Computed values

Within HSE06@PBE, Ga2TeSe (P3m1) is found to have a calculated direct gap Eg,dir of 0.922 eV. Experiment gives GaTe0.5Se0.5 (alloy, monoclinic, C2/m) a band gap of 1.8 eV (nanostructure, photoluminescence).